compound & symmetry & case & functional & remark & result & observed \\
\hline
Ag1 As1 Cu1 O4 & I4̄ & neutral copper antisite on the silver site (Cu_Ag), 28 atoms per supercell, pure elements as reference & hybrid DFT (HSE06) & doubtful: it includes the strain energy of another functional's geometry & formation energy 0.29 eV & - \\
ordered MoS₀.₅Te₀.₂₅Se₁.₂₅ & Pm & - & r²SCAN+rVV10 & - & mean atomic volume 20.6 Å³/atom & - \\
Nb8 Ni1 Pt3 & C2/m & - & MACE-MPA-0 (machine-learned potential) & - & bulk modulus 192 GPa & - \\
(010)-oriented Mn1 Na1 O4 Rb2 surface & P2₁/m & d_slab = 8.9 Å & r²SCAN+rVV10 & - & ionisation energy 3.94 eV & - \\
Au1 Mg2 Rh1 & P4/mmm & - & r²SCAN+D3(BJ)-ATM & - & calculated band-gap energy 0.00 eV & - \\
RbNbCl6 & R-3m & (11-20) surface, 9.6 Å film & DFT-PBEsol & - & E_vac − E_CBM 5.14 eV & - \\
Ga3 In3 S1 Se5 & Cm & 2D sheet, 1 ML & DFT (LDA) & - & E_vac − E_CBM 4.49 eV & - \\
(100)-oriented La1 Ni1 P2 V1 surface & I4̄m2 & d_slab = 7.6 Å & optPBE-vdW & - & average DOS within approximately ±0.2 eV of the Fermi level 0.614 states/eV per atom; degree of spin polarisation around E_F 28.61 %; maximum atom-resolved spin moment 1.915 Bohr magnetons & - \\
(010)-oriented ordered PbS₀.₆Te₀.₄ surface & R3̄m & d_slab = 6.5 Å & hybrid DFT (HSE06) & - & calculated direct gap E_g,dir 0.244 eV & - \\
ZnAl2O4 spinel & Fd-3m & H substituting for O, 1 in 16 & DFT (r2SCAN) & - & substitutional energy 7.76 eV & - \\
(101)-oriented Co1 Ti4 Zr1 surface & P4/mmm & d_slab = 11.4 Å & DFT-PBEsol & - & vacuum work function 3.47 eV & - \\
(110)-oriented Mg2 S2 Se1 Zn1 surface & Cmc2₁ & d_slab = 6.0 Å & DFT (LDA) & - & calculated direct gap E_g,dir 2.952 eV & - \\
(010)-oriented double perovskite La₂CoPtO₆ surface & - & d_slab = 5.8 Å & hybrid DFT (HSE06) & - & magnetic moment 0.30 μ_B/atom & - \\
chalcopyrite MgSiAs2 & I-42d & Sc substituting for Mg, 1 in 16 & DFT (r2SCAN) & doubtful: the moment doesn't fit the electron count, so bands are partly filled on this k-mesh & net spin magnetisation per cell 0.757 Bohr magnetons; maximum atom-resolved spin moment 0.376 Bohr magnetons & - \\
(110)-oriented vacancy-ordered double perovskite rubidium hexabromopalladate surface & Fm3̄m & d_slab = 14.6 Å & hybrid DFT (HSE06) & - & surface energy per unit area 0.09 J/m2 & - \\
HfZr2TiSi4O16 & P-4m2 & - & DFT-PBEsol & - & energy at which optical absorption first reaches 10 per micrometre 3.245 eV; power reflection coefficient at 589 nm 14.86 %; optical constant n at 589 nm 2.255; extinction coefficient at 589 nm 0.000; optical constant n at 193 nm 2.397; extinction coefficient at 193 nm 0.704 & - \\
Au2 Co2 Cu1 Hf3 & Ama2 & - & PET-OMat-S (machine-learned potential) & - & formation energy -0.46 eV/atom & - \\
(101̄0)-oriented As1 Au3 Mg4 surface & R3̄m & d_slab = 5.3 Å & PET-MAD-S 1.6 (machine-learned potential) & - & surface energy per unit area 0.82 J/m2 & - \\
(010)-oriented As2 Ga2 In1 Sb1 surface & Cm & d_slab = 10.5 Å & hybrid DFT (HSE06) & - & surface energy per unit area 0.54 J/m2 & - \\
Li2CoGeS4 & Pc & - & DFT (r2SCAN) & - & maximum atom-resolved spin moment 2.405 Bohr magnetons & - \\
(112̄0)-oriented Ag2 Ge2 La1 Sr1 surface & P3̄m1 & d_slab = 6.8 Å & hybrid DFT (HSE06) & doubtful: it includes the strain energy of another functional's geometry & surface energy per unit area 1.03 J/m2 & - \\
magnesium oxalate (MgC₂O₄) & P2₁/c & - & DFT (r2SCAN) & - & a 5.379 Å; b 5.001 Å; c lattice constant 6.009 Å & - \\
Al4 C4 Pb1 V7 & Cm & two solute atoms far from each other & DFT (r2SCAN) & - & average DOS within approximately ±0.4 eV of the Fermi level 0.572 states/eV per atom & - \\
zinc-blende InP & F-43m & - & DSH & - & calculated max. energy gap near E_F 1.441 eV; calculated energy gap between occupied and unoccupied states 1.441 eV & band gap = 1.35 eV (cubic (-43m)) \\
Mg3Rh3In & R-3m & - & WC & - & average DOS within approximately ±0.4 eV of the Fermi level 0.307 states/eV per atom & - \\
(112̄0)-oriented Au1 Ga1 surface & P6₃/mmc & d_slab = 9.6 Å & HSEsol & - & calculated band-gap energy 0.00 eV & bulk Au1 Ga1 (Pnma): band gap = 0 eV (a metal, no gap) \\
(110)-oriented Hf1 O6 V2 surface & C2/m & d_slab = 6.5 Å & HISS & doubtful: it includes the strain energy of another functional's geometry & surface energy per unit area 0.72 J/m2 & - \\
As4 Ca2 Cu3 Mg1 & P4̄m2 & nickel replacing copper (Ni_Cu) (4-fold site), 1 of 12 replaced & SevenNet-l3i5 (machine-learned potential) & - & substitutional energy -0.06 eV & - \\
Ga2AlAs2Sb & Imm2 & - & hybrid DFT (HSE06) & - & a 4.130 Å; b 12.38 Å; c lattice constant 5.841 Å; density 4.871 g/cm3; mean nearest-neighbour distance 2.492 Å; average bond length from Al to its 4 closest atoms 2.545 Å & - \\
(110)-oriented Mg1 Pd1 Rh1 Zn1 surface & F4̄3m & d_slab = 6.4 Å & HISS+SOC & - & calculated band-gap energy 0.00 eV & - \\
Ag5Cu & Amm2 & (010) surface, 5.6 Å film & HSE12 & - & average DOS within approximately ±0.2 eV of the Fermi level 0.292 states/eV per atom & - \\
Ca3V2O8 & C2/m & - & hybrid DFT (HSE06) & - & average bond length from Ca to its 6 closest atoms 2.440 Å & - \\